Calculated properties

Compound & Symmetry & Case & Theory & Remark & Result & experiment \\
\hline
rhombohedral Al2PSb & R3m & -2.4% equibiaxial strain in (11-20) & LDA & - & volume 23.5 Å³/atom & - \\
WOS & Cmmm & - & PBEsol & - & a-axis lattice constant 6.901 Å; unit cell dimension b 8.411 Å; unit-cell parameter c 2.913 Å; D_calc 9.110 g/cm³; average distance from each atom to its closest neighbor 2.116 Å; minimum distance from S to its nearest neighbors 2.334 Å & - \\
trigonal AgInOSe & P3m1 & - & PBE & doubtful & average v_F 2.760 10⁵ m/s & - \\
rhombohedral sodium tetrachloroindate (NaInCl4) & R-3m & at 3 GPa & PBEsol & - & a-axis lattice constant 4.804 Å; unit-cell parameter c 19.73 Å; D_calc 3.532 g/cm³; average distance from each atom to its closest neighbor 2.590 Å; minimum distance from In to its nearest neighbors 2.390 Å; longest In–neighbour distance in the first coordination sphere 2.390 Å & - \\
wurtzite cadmium telluride & - & - & PBEsol & - & D_calc 5.797 g/cm³; average distance from each atom to its closest neighbor 2.815 Å; a-axis lattice constant 4.592 Å; unit-cell parameter c 7.531 Å; mean Cd-site bond distance (CN = 4) 2.816 Å & density 5.9 g/cm³ (wurtzite, 300 K), a = 4.57, c = 7.47 Å \\
tetragonal PbCaSn2O6 & I-42m & - & r²SCAN & - & volume 13.1 Å³/atom & - \\
ReSTe & P63mc & - & PBE & - & near-Fermi-level density of states (DOS, window half-width ≈ 0.2 eV) 0.781 states/eV per atom & - \\
YB6 & Pm-3m & - & optB88-vdW & - & near-Fermi-level density of states (DOS, window half-width ≈ 0.2 eV) 0.123 states/eV per atom; polycrystalline Young's modulus (Hill) 206.1 GPa; C11 454.4 GPa; C12 30.76 GPa & Young's modulus 383 GPa \\
trigonal In2Ga5AlP8 & P3m1 & - & PBEsol & - & heat of formation -0.34 eV/atom & - \\
orthorhombic Ni8Ge3Si & Pmm2 & uniaxial strain ε = +1.5% along [010] & r²SCAN & - & near-Fermi-level density of states (DOS, window half-width ≈ 0.4 eV) 0.533 states/eV per atom; strain energy per atom 1.972 meV atom⁻¹; stress along the uniaxial loading direction (positive for tension) 3.690 GPa & - \\
hexagonal zinc sulfide & - & uniaxial strain ε = -3% along [11-20] & HSE06@PBE & - & theoretical direct band gap 3.352 eV & unstrained ZnS (2H, P63mc): band gap 3.91 eV (2 K, gap at Gamma) \\
CrTaSe4 & - & sheet & optB88-vdW & - & work function Φ 5.37 eV & - \\
tetragonal Hf3Nb2O10 & I4/mmm & +1.2% equibiaxial strain in (001) & PBEsol & - & strain energy per atom 5.433 meV atom⁻¹; average in-plane normal stress (+ tensile, − compressive) 7.179 GPa & - \\
quartz (silica) & P3221 & +1.2% equibiaxial strain in (0001) & PBE & doubtful & m_h* (harmonic average over directions) 3.309 mₑ & - \\
monoclinic TaSbO5 & Pm & +1.6% equibiaxial strain in (100) & GW (G0W0@PBE) & - & theoretical VBM–CBM gap 2.96 eV & - \\
Fe5Co3PtNi & Amm2 & -2% biaxial strain in the (001) plane & PBEsol & - & near-Fermi-level density of states (DOS, window half-width ≈ 0.2 eV) 1.034 states/eV per atom; spin polarization near the Fermi level -38.74 %; largest single-site spin moment (m_max) 2.576 μB; strain energy per atom 5.276 meV atom⁻¹; average in-plane normal stress (+ tensile, − compressive) -4.087 GPa & - \\
trigonal Hf3Zr2S3Se7 & P3m1 & - & MACE-MPA-0+D3(BJ) (machine-learned potential) & - & lowest optical phonon frequency at Γ (imaginary shown as negative) 12.16 cm^-1 & - \\
ScAl3O6 & Cm & +3.6% biaxial strain in the (100) plane & GW (G0W0@PBE) & - & theoretical VBM–CBM gap 6.68 eV & - \\
RhCu3 & Cmme & - & BLYP & - & near-Fermi-level density of states (DOS, window half-width ≈ 0.2 eV) 0.765 states/eV per atom & - \\
half-Heusler lithium zinc nitride & - & - & PBE+D3 & - & lowest optical phonon frequency at Γ (imaginary shown as negative) 390.7 cm^-1 & - \\
diamond cubic silicon & Fd-3m & - & GFN1-xTB (tight binding) & without LO-TO splitting & ω_max(Γ) 440 cm^-1 & highest zone-centre phonon 521 cm⁻¹ (diamond, Raman scattering) \\
cubic Laves phase LaAl2 & Fd-3m & - & PBE & - & volume 22.5 Å³/atom & - \\
wurtzite-derived magnesium germanium nitride & - & -1.5% equibiaxial strain in (001) & PBE & - & theoretical VBM–CBM gap 3.02 eV & MgGeN2 (Pna21): band gap 4.28 eV (film, optical transmittance) \\
cubic CuInIr4O8 & F-43m & - & PBEsol & - & near-Fermi-level density of states (DOS, window half-width ≈ 0.4 eV) 0.317 states/eV per atom & - \\